Simulation summary

Task: estimate the HSE06 result for the (110) surface plane of tetragonal intermetallic Zr5Fe4Rh in P4/mmm (6.7 Å slab) (remark: doubtful: it includes the strain energy of another functional's geometry).
Answer: surface formation energy 1.60 J/m^2

Experiment gives CuInTe2 (I-42d) a formation enthalpy of -107.1 kJ/mol.
Task: estimate the r2SCAN result for orthorhombic CuInTe2 (copper indium telluride) in Pmn21.
Answer: formation enthalpy -0.32 eV per atom

In the lab, CuTa2O6 (phase not stated) shows a band gap of 2.4 eV (approximate).
Task: estimate the r²SCAN0 result for orthorhombic CuTa2O6 (copper(II) tantalate) in Imm2.
Answer: computed largest eigenvalue gap in the neighborhood of the Fermi level 4.609 eV, computed ε(lowest unoccupied) − ε(highest occupied) 4.609 eV and highest spin magnetic moment among all atomic sites 0.797 μB

Task: estimate the rMS-RPBEl result for Rh replacing Co (RhCo) in cubic intermetallic TiIrCo4 in F-43m (substituted fraction x = 1/16) (remark: doubtful: it includes the strain energy of another functional's geometry).
Answer: substitutional energy 0.36 eV

Q: What does r²SCAN+D3(BJ) give for As replacing S (AsS) (site 2 of 6) in trigonal zirconium tin platinum sulfide (ZrSnPtS6) in P3m1 (substituted fraction x = 1/24)?
A: The computed largest eigenvalue gap in the neighborhood of the Fermi level is 0.431 eV and the computed ε(lowest unoccupied) − ε(highest occupied) is 0.000 eV.

Experimentally, bulk Li2O (Fm-3m) has a band gap of 8.0 eV.
Q: What does HSE06 give for the (001) surface of Li2O in Pnma (11.7 Å film)?
A: The computed energy gap is 3.89 eV.

Q: What does r²SCAN+rVV10 give for a neutral vacancy on the Ru sublattice (VRu) in orthorhombic intermetallic La2Ru2Al in Immm (relative to the pure elements, supercell of 35 atoms)?
A: The energy of formation is 0.86 eV.

Q: What does LDA give for a freestanding sheet of monoclinic Ge3AsP2 in C2/m (1 layer thick)?
A: The directionally averaged hole effective mass (harmonic mean) is 1.175 m_e.